Simulation summary

With rev-vdW-DF2, we obtain for MgHfN2 (I41/amd) a volume of 11.2 Å³ per atom.
Calculations on Bi2GaBa (No. 12) with r2SCAN yield a volume of 35.2 Å³ per atom.
With r2SCAN, we obtain for NbTlS2 (No. 187) a volume of 20.8 Å³ per atom.
With r2SCAN, we obtain for CuScSi (No. 62) a volume of 15.5 Å³ per atom.
Calculations on Mn3Na4Sb2O10 (No. 2) with r2SCAN+U yield a volume of 12.0 Å³ per atom.
Calculations on Lu4Ra3O9 (No. 148) with r2SCAN yield a volume of 16.6 Å³ per atom.
In the lab, Mn3O4 (I41/amd) shows a volume of 11.16 Å³/atom (diffraction). With r2SCAN, we obtain for hausmannite (trimanganese tetroxide) a volume of 11.1 Å³ per atom.
Calculations on Ac4P3S (Cmmm) with r2SCAN+rVV10 yield a volume of 30.3 Å³ per atom.
Calculations on Hf4Se (No. 13) with r2SCAN yield a volume of 22.6 Å³ per atom.
Calculations on CsLiZnTe2 (I-4m2) with r2SCAN+rVV10 yield a volume of 30.7 Å³ per atom.
Calculations on CaNi2Al (P63/mmc) with r2SCAN yield a volume of 18.0 Å³ per atom.
With r2SCAN, we obtain for AlW2Si3 (No. 5) a volume of 13.7 Å³ per atom.
Experiment gives Pb3Gd (Pm-3m) a volume of 28.13 Å³/atom (diffraction). With r2SCAN, we obtain for Pb3Gd (No. 221) a volume of 28.8 Å³ per atom.
Calculations on Ti2Si2O7 (No. 12) with r2SCAN yield a volume of 11.0 Å³ per atom.
Experiment gives BiFeO3 (R3c) a volume of 12.47 Å³/atom (295 K, diffraction). With r2SCAN+U, we obtain for orthorhombic BFO a volume of 12.0 Å³ per atom.
Calculations on AlZnNa (No. 74) with r2SCAN yield a volume of 19.1 Å³ per atom.
Calculations on Al5Y9S21 (No. 146) with HSE06 yield a volume of 20.9 Å³ per atom.
Calculations on CeMn3Cr4O12 (Im-3) with r2SCAN+U yield a volume of 10.2 Å³ per atom.
When Au3Mg (Cmcm) is measured, the volume is 16.92 Å³/atom (diffraction). With r2SCAN, we obtain for Au3Mg (No. 221) a volume of 17.3 Å³ per atom.
With r2SCAN+D4, we obtain for Th2SeI2 (R-3m) a volume of 34.2 Å³ per atom.
With r2SCAN+rVV10, we obtain for Ti3ON (No. 161) a volume of 11.0 Å³ per atom.
Calculations on LuSeO3F (No. 2) with r2SCAN yield a volume of 15.5 Å³ per atom.
With r2SCAN, we obtain for Hg5OS4 (No. 119) a volume of 24.1 Å³ per atom.
With r2SCAN, we obtain for Sn2Hf5 (No. 63) a volume of 22.4 Å³ per atom.
Calculations on Ba2TeCl2 (P-3m1) with r2SCAN yield a volume of 37.4 Å³ per atom.
With r2SCAN+rVV10, we obtain for GaGdCl (No. 164) a volume of 24.4 Å³ per atom.
With r2SCAN, we obtain for MgPd7Au4 (P4/mmm) a volume of 15.9 Å³ per atom.
As measured, LaOS (Cmce) has a volume of 19.43 Å³/atom (diffraction). With r2SCAN+rVV10, we obtain for LaOS (No. 64) a volume of 19.3 Å³ per atom.
When PtS (P42/mmc) is measured, the volume is 18.36 Å³/atom (diffraction). With r2SCAN, we obtain for tetragonal platinum monosulfide a volume of 18.7 Å³ per atom.
With r2SCAN, we obtain for Fe21W2C6 (No. 225) a volume of 10.0 Å³ per atom.
Experimentally, SnSe (Fm-3m) has a volume of 27.27 Å³/atom (diffraction). Calculations on rock-salt tin(II) selenide (No. 225) with r2SCAN+rVV10 yield a volume of 26.8 Å³ per atom.
In the lab, CdUO4 (Cmmm) shows a volume of 14.09 Å³/atom (diffraction). Calculations on rhombohedral cadmium monouranate with r2SCAN yield a volume of 12.6 Å³ per atom.